Computed values

crystal  symmetry  system  theory  remark  result  experimental value
LaY3O6  P3m1  (11-20) surface, 5.6 Å film  DFT (r2SCAN)  -  surface formation energy 1.4 J m-2  -
cubic VLi₆Br₈  Fm3̄m  -  DFT-LDA  -  formation energy per atom -1.6 eV/atom  -
orthorhombic Mo₂Ta  Fmmm  (100) face, slab thickness = 6.3 Å  DFT (PBEsol)  -  avg. NN distance r_NN 2.583 angstrom; film thickness (nucleus to nucleus) 4.775 angstrom; shortest nearest-neighbor distance 2.544 angstrom  -
SiGe  Ama2  (100) surface, 3.9 Å film, hydrogen-capped  DFT (r2SCAN)  -  ionization energy 5.1 eV  -
HfSiC2  R3m  Nb substituting for Hf, under +2.25% of biaxial strain in the (0001) plane (on the ordered crystal's own axes), 1 in 7  DFT (r2SCAN)  doubtful  net spin magnetization integrated over the cell 1 μ_B  -
Na2HPO4  P21  N substituting for O (site 4 of 4), 1 in 16  DFT (r2SCAN)  -  net spin magnetization integrated over the cell 1 μ_B  -
trigonal copper monoiodide  P3m1  nanosheet, 1L  PBE+D3(BJ)+SOC  -  conduction band minimum below the vacuum level 2.1 eV  CuI (F-43m): electron affinity 2.1 eV
triclinic Si₃GeAs₄O₂  P1  -  hybrid DFT (HSE06)  doubtful: it includes the strain energy of another functional's geometry  energy of mixing ΔE_mix (reference states: Si₂As₂O and Ge₂As₂O, both in space group Cmc21) -2.801 meV per atom  -
cubic Sn₂Ir  Fm3̄m  substitutional aluminum impurity at the tin site, sublattice concentration 1/16  DFT (PBEsol)  doubtful  substitutional energy -0.3 eV  -
monoclinic GaAl₂In₃N₆  Cm  (010) face, slab thickness = 14.9 Å  DFT (r2SCAN)  -  surface formation energy 1.6 J m-2  -
tetragonal Bi₆SrBa  P4/mmm  substitutional lutetium impurity at the barium site, sublattice concentration 1/4  DFT (PBEsol)  -  electronic DOS in a window of about ±0.4 eV centered on the Fermi energy 0.549 states/eV per atom  -
Ga3P2As  Cmc21  (110) surface, 11.4 Å film  HSE06@PBE  -  calculated smallest valence-to-conduction band gap at the same k-point 2.415 eV  -
orthorhombic ZnMgSiO₄  Imma  -  MACE-MPA-0 (machine-learned potential)  -  polycrystalline shear modulus in the Voigt-Reuss-Hill approximation 87.67 GPa; polycrystalline Young's modulus (Hill) 224.0 GPa; Hill-averaged Poisson ratio 0.277; longitudinal acoustic velocity (polycrystalline average) 8.104 km/s; S-wave velocity of the polycrystalline material 4.497 km/s; Debye temperature (elastic) 693.5 K  -
tetragonal SrSnO3  I4/mcm  -  rigid-ion Morse (force field)  -  volume 13 A^3/atom  SrSnO3 (Pnma): volume 13.07 Å³/atom (diffraction)
orthorhombic titanium monosilicide  Cmmm  (100) face, slab thickness = 10.9 Å  DFT (r2SCAN)  -  workfunction 3.9 eV  -
Mo2Ga5  P4/mbm  -  DFT (PBE)  -  volume 16 A^3/atom  -
ThCr2Si2-type Zn₂BaAs₂  -  -  vdW-DF  -  electronic DOS in a window of about ±0.4 eV centered on the Fermi energy 0.039 states/eV per atom  -
cubic B₄As₃N  P4̄3m  -  PET-OMAD-S+D3(BJ) (machine-learned potential)  -  volume 11 A^3/atom  -
monoclinic Ge₃Sn₃N₈  Pm  -  DFT (r2SCAN)  -  formation energy per atom 0.1 eV/atom  -
MgZnO2  P3m1  (11-20) surface, 6.6 Å film  PBEsol+D3  -  ionization energy 5.6 eV  -
tetragonal HgCdTe₂  P4̄m2  substitutional gallium impurity at the cadmium site, sublattice concentration 1/8  DFT (r2SCAN)  -  length of lattice vector a 4.650 angstrom; lattice constant c 6.568 angstrom; ⟨d_NN⟩ (dopant site, 4-fold coordination) 2.701 angstrom; relative variation of the volume per atom 0.201 %  -
Hf2Ge  I4/mcm  -  DFT (PBE)  -  electronic DOS in a window of about ±0.4 eV centered on the Fermi energy 0.398 states/eV per atom  -
ThCr2Si2-type Zn₂BaP₂  -  (101) face, slab thickness = 3.8 Å  optB88-vdW  -  ionization energy 4.3 eV  Zn2BaP2 (I4/mmm): ionisation energy 4.9 eV (powder, photoelectron yield spectroscopy)
trigonal Sn₃HfSe₈  P3̄m1  nanosheet, 3L  PBE+D3(BJ)  -  conduction band minimum below the vacuum level 5.7 eV  -